Computed values

Sr2MgSb2 in Cmc21, no. 36 / DFT-PBEsol (remark: doubtful) / mean high-frequency relative permittivity: 10.05 / long-wavelength refractive index n∞ averaged over polarisation directions: 3.170
HfTa2TiN2 in Pm, no. 6 / r2SCAN+SOC / density of states N(E) averaged over approximately EF ± 0.2 eV: 0.279 states/eV per atom
HfZrGe2O8 in Cm, no. 8 / DFT-HSE06 / computed E_gap: 5.5 eV
Na3TlI4 in Cmmm, no. 65 / DFT-r2SCAN / computed E_gap: 3.6 eV
Mg6NiPtPd4 in I4/mmm, no. 139 / r2SCAN+rVV10 / V/N: 15 Å^3/atom
SnSeTe in P-3m1, on the lattice of TiSeTe / BEEF-vdW / computed E_gap: 0.0 eV
infinite-layer CaCuO2, +3% biaxial strain in the (100) plane / DFT-r2SCAN (remark: without LO-TO splitting) / ω_max(Γ): 649 1/cm; vs measured: CaCuO2 (infinite-layer, P4/mmm): highest zone-centre phonon 573 cm⁻¹ (film, 300 K, infrared reflectivity)
ZrMo2C in Cmmm / DFT-PBEsol / lowest optical-branch frequency at the BZ center (negative for an imaginary mode): 139.4 1/cm
Mo2Ag2Cu in I4mm, at 8 GPa / DFT-r2SCAN / V/N: 15 Å^3/atom
RbZnInBr6 in P312, no. 149 / PET-OMAD-S (machine-learned potential) (remark: without LO-TO splitting) / ω_max(Γ): 193 1/cm
TaZrTi2N4 in Pmm2, no. 25 / DFT-r2SCAN / intrinsic resistivity at 300 K: 30 uOhm cm
Ag4SnSb in P4/mmm, no. 123, +1.5% biaxial strain in the (110) plane / DFT-r2SCAN / density of states N(E) averaged over approximately EF ± 0.2 eV: 0.338 states/eV per atom / ⟨σ∥⟩ (tension positive): 1.116 GPa
BaAu in P63/mmc, no. 194 / DFT-PBEsol / ⟨ρλ⟩ (orientational average): 20.07 10⁻¹⁶ Ω m² / out-of-plane (c-axis) ρλ product: 12.50 10⁻¹⁶ Ω m² / Poisson's ratio (Hill): 0.328 / longitudinal acoustic velocity (polycrystalline average): 2.686 km/s / polycrystalline transverse sound velocity: 1.359 km/s / ΘD (elastic): 141.1 K
Cs3TaO2S2 in Imm2, at 1.5 GPa / DFT-PBEsol / lowest optical-branch frequency at the BZ center (negative for an imaginary mode): -76.50 1/cm / mean high-frequency relative permittivity: 3.419 / long-wavelength refractive index n∞ averaged over polarisation directions: 1.849
PdNO2F6 in Cmmm, at 1.5 GPa / SCAN+rVV10 / computed E_gap: 0.0 eV
Sc3Al in Pm-3m, no. 221 / DFT-HSE06 / computed E_gap: 0.0 eV
SnSi5 in P3m1, no. 156, -1.5% biaxial strain in the (0001) plane / mBEEF / computed E_gap: 0.3 eV
Ba2FeAuN in P4/mmm, no. 123 / DFT-r2SCAN / net magnetization: 0.5 μB per atom
SnSi7 in P-4m2, no. 115, +2.4% biaxial strain in the (001) plane / DFT-r2SCAN (remark: without LO-TO splitting) / ω_max(Γ): 477 1/cm
LaCdZnAl2 in I-4m2, no. 119 / PET-MAD-S 1.6 (machine-learned potential) / bulk modulus K: 77 GPa
Zn5Se3STe in Cm, no. 8 / DFT-r2SCAN / electron effective mass m*: 0.13 mₑ
Ti2VAu in P42/mmc, no. 131 / DFT-HSE06 / V/N: 15 Å^3/atom
Ta5V in P2/m, no. 10 / HISS / computed E_gap: 0.0 eV
Al4NP2As in P-4m2, no. 115, on the lattice of Ga4NP2As / GW (G₀W₀@r2SCAN) / computed E_gap: 1.8 eV
CaCuAg in Imma, no. 74 / DFT-PBEsol / V/N: 19 Å^3/atom
CaZr2Ag2 in I4/mmm, on the lattice of CaZr2Pt2 / DFT-r2SCAN / density of states N(E) averaged over approximately EF ± 0.2 eV: 1.328 states/eV per atom / polarization-averaged intraband plasma energy: 3.774 eV / Drude ħω_p (ab-plane component): 3.695 eV / unscreened plasma frequency along c: 3.927 eV / ⟨ρλ⟩ (orientational average): 11.30 10⁻¹⁶ Ω m² / in-plane ρ0 × λ (⊥ c): 11.83 10⁻¹⁶ Ω m²
PoSe2 in C2/m, no. 12 / r2SCAN+D3(BJ) / E_form: -0.1 eV/atom
HgZnTe2 in I-42d, no. 122, at 3 GPa / DFT-r2SCAN / computed E_gap: 0.8 eV
TiCoCuSn in F-43m, no. 216 / DFT (LDA) / E_form: -0.3 eV/atom
V3NbN4 in I4/mmm / r2SCAN+SOC / V/N: 9 Å^3/atom
SrPbCl2I2 in P-1, no. 2 / r2SCAN+rVV10 / electron effective mass m*: 0.73 mₑ
AgHg2InTe4 in I-42m / DFT-r2SCAN / G_VRH: 14.02 GPa / Young's modulus (Voigt–Reuss–Hill average): 37.75 GPa / elastic stiffness constant C11: 51.96 GPa / elastic stiffness constant C12: 35.39 GPa / elastic stiffness constant C13: 35.68 GPa / elastic stiffness constant C33: 51.58 GPa